SbBr3 (space group R-3, #148) / PET-OMAD-S+D3(BJ) (machine-learned potential) / mean atomic volume 30.7 Å³ per atom; vs experiment: SbBr3 (P212121): volume 34.39 Å³/atom (diffraction)
beta-Sn3N4 (space group P63/m) / DFT (PBEsol) / mean atomic volume 16.6 Å³ per atom
Cd3MgZn2S4Se2 (space group P3m1, #156) / SevenNet-0 (machine-learned potential) / mean atomic volume 24.9 Å³ per atom
HfSi3O8 (space group C2, #5) / MACE-MPA-0 (machine-learned potential) / mean atomic volume 17.1 Å³ per atom
ScGe2SbSe5 (space group P3m1, #156) / rev-vdW-DF2 / mean atomic volume 24.1 Å³ per atom
PbBiFeZrO6 (space group Imm2, #44) / DFT (r2SCAN) / mean atomic volume 14.2 Å³ per atom
PbCdTe2 (space group R-3m, #166) / MACE-MPA-0 (machine-learned potential) / mean atomic volume 31.9 Å³ per atom
Ba2Te3 (space group I41md, #109) / DFT (PBE) / mean atomic volume 39.5 Å³ per atom
cubic BaSnO3 / DFT (PBE) / mean atomic volume 15.1 Å³ per atom; vs experiment: volume 13.87 Å³/atom (diffraction)
La4Ag8Mg3In (space group Pm-3m) / DFT (PBE) / mean atomic volume 24.0 Å³ per atom
Sn3HfO8 (space group Pmmm, #47) / MACE-MPA-0 (machine-learned potential) / mean atomic volume 12.6 Å³ per atom
cubic CaTiO3 (space group Pm-3m) / SevenNet-0 (machine-learned potential) / mean atomic volume 11.8 Å³ per atom; vs experiment: CaTiO3 (Pnma): volume 11.18 Å³/atom (298 K, diffraction)
CaMg2Bi2 (space group P-3m1, #164) / DFT (PBE) / mean atomic volume 30.8 Å³ per atom; vs experiment: volume 29.76 Å³/atom (diffraction)
InGaAl2O6 (space group P1, #1) / DFT (r2SCAN) / mean atomic volume 10.8 Å³ per atom
Sc2Te3 (space group R-3m) / MACE-MPA-0+D3(BJ) (machine-learned potential) / mean atomic volume 28.2 Å³ per atom; vs experiment: Sc2Te3 (Fddd): volume 29.41 Å³/atom (298 K, diffraction)
NbW (space group Cmmm, #65) / PET-MAD-S 1.6 (machine-learned potential) / mean atomic volume 16.9 Å³ per atom